DFT results

PET-OMat-S (machine-learned potential) gives YMn3Hf3Ge6 (P6mm) a V/N of 18 Å3/atom.
PBE predicts that Pb6S3Se2Te (P4/mmm) (under 1 GPa pressure) has a V/N of 30 Å3/atom.
PBE gives GaAl2Bi3 (Imm2) (constrained to the GaAl2Sb3 lattice) a calculated VBM–CBM gap of 0.0 eV.
LAK predicts that Cs2CdPbBr6 (Fm-3m) (under biaxial strain of -1% in the (001) plane) has a harmonic average of the effective mass of holes over crystal directions of 0.528 m0.
PBE gives Ba2AlTaSe6 (P4/mmm) an a of 5.102 Å, a c lattice constant of 10.32 Å, a ρ of 5.911 g/cm3, a nearest-neighbor distance averaged over all atoms of 2.735 Å, a minimum first-shell distance around Ba of 3.466 Å and a largest Ba–ligand distance in the first coordination shell of 3.798 Å.
PBEsol gives a freestanding sheet of HfNI (in-plane strain: +2%, biaxial) a nearest-neighbor distance averaged over all atoms of 2.425 Å, a height difference Δz between the highest and lowest atoms of 6.802 Å, a minimum first-shell distance around I of 3.054 Å and a largest I–ligand distance in the first coordination shell of 3.745 Å.
rigid-ion Morse (force field) predicts that BaSrTi2O6 (Amm2) (under biaxial strain of +1.5% in the (001) plane) (remark: doubtful) has a V/N of 13 Å3/atom.
SevenNet-0 (machine-learned potential) predicts that AlBNAs (P3m1) has a softest optical mode frequency at q = 0 (negative if unstable) of 160.8 cm⁻¹.
PBEsol gives AgHf2Sb3 (P-4m2) a softest optical mode frequency at q = 0 (negative if unstable) of 58.12 cm⁻¹.
TPSS predicts that MnFePtCo (P4mm) has a N(E) within ~0.2 eV of E_F of 0.629 states/eV per atom, a mean magnitude of the group velocity on the Fermi surface of 3.274 10⁵ m/s, a spin polarisation near the Fermi level of -51.21 % and a max. atomic spin moment m_s of 3.517 μB.
PBE+D3(BJ) predicts that alpha-quartz SiO2 (P3221) has a calculated lowest direct band-gap energy E_dir of 6.093 eV. When SiO2 (P42/mnm) is measured, the optical gap is 8.75 eV (single crystal, 290 K, optical absorption threshold).
RPBE gives PbSiCS (R3m) (under 2 GPa pressure) a V/N of 23 Å3/atom.
PBE predicts that ordered Cd0.5Zn0.5O (R3m) (under biaxial strain of +1% in the (11-20) plane) has a V/N of 15 Å3/atom.
WC predicts that CrWN2 (P63/mmc) (remark: doubtful) has a N(E) within ~0.4 eV of E_F of 0.630 states/eV per atom.
PBEsol gives HfSe2 (Pa-3) (remark: doubtful: it includes the strain energy of another functional's geometry) an E − E_1T of 302.6 meV per atom.
GW (G0W0 from PBEsol) gives cubic perovskite PbTiO3 (remark: doubtful: the step to a band edge, which was taken from another method's bands, may not hold here) a calculated VBM–CBM gap of 3.0 eV.
rigid-ion Morse (force field) predicts that SnSi3O8 (C2) (remark: without LO-TO splitting) has a maximum zone-center phonon frequency (no LO-TO splitting) of 1057 cm⁻¹.
PBEsol predicts that TaPtAl2 (I4/mmm) (remark: doubtful: it includes the strain energy of another functional's geometry) has an E_form of -0.3 eV/atom.
MACE-MPA-0 (machine-learned potential) predicts that Sr2ZrSnO6 (I4/m) (+0.8% strain applied along the [001] axis) has a V/N of 14 Å3/atom.
PBE0@PBE predicts that Mg2Zn2SeTe3 (Pmm2) (+5.4% shear deformation between [001] and [010]) has a calculated VBM–CBM gap of 2.7 eV.
PBEsol gives Cu2InAlO4 (P-3m1) an elastic modulus C33 of 449.8 GPa and an elastic modulus C44 of 24.10 GPa.
PBEsol gives AuCu3Sn4 (C2/m) an E_form of 0.0 eV/atom.
LDA gives InGa2As2Sb (Imm2) (remark: doubtful) a θ_D from the mean sound velocity of 276.4 K.
PBE gives VWSi4 (C2/m) an a of 8.459 Å, a length of lattice vector b of 3.195 Å, a c lattice constant of 6.357 Å, a ρ of 7.240 g/cm3, a nearest-neighbor distance averaged over all atoms of 2.577 Å and a β (conventional cell) of 112.0 degrees.
PBEsol gives TlGaTe2 (I4/mcm) an elastic modulus C44 of 18.59 GPa, a Poisson's ratio (Voigt–Reuss–Hill average) of 0.261, a polycrystalline longitudinal sound velocity of 2.618 km s⁻¹, a transverse elastic wave velocity in the polycrystal of 1.490 km s⁻¹ and a θ_D from the mean sound velocity of 159.6 K. Experimentally, it has a Debye temperature of 155 K (TlSe type).
PBEsol gives GaAlO3 (Cm) (under biaxial strain of +2.25% in the (001) plane) (remark: doubtful) a harmonic average of the effective mass of holes over crystal directions of 5.284 m0.
PW91 predicts that PbTiO2S (P4mm) (under 10 GPa pressure) (remark: doubtful) has a CBM effective mass of 0.77 m0.
PBE gives CoAg (Pm-3m) a N(E) within ~0.2 eV of E_F of 1.087 states/eV per atom, a mean magnitude of the group velocity on the Fermi surface of 3.048 10⁵ m/s, a spin polarisation near the Fermi level of -73.52 % and a max. atomic spin moment m_s of 1.690 μB.
WC gives a freestanding sheet of Bi2Se3 an electron affinity of 4.6 eV.
GFN1-xTB (tight binding) predicts that GeSi2N4 (Cc) (-2.25% (001) biaxial strain, out-of-plane dimension fixed) has a CBM effective mass of 0.82 m0.
PBEsol gives Sn3Ge3Si4 (Imm2) (+0.75% biaxial strain in the (001) plane) a N(E) within ~0.2 eV of E_F of 0.068 states/eV per atom, a strain energy per atom of 0.908 meV per atom and an avg. in-plane stress (+ = tension) of 0.787 GPa.
PBEsol gives ordered Zr0.5Hf0.5N (P4/mmm) a softest optical mode frequency at q = 0 (negative if unstable) of 177.6 cm⁻¹.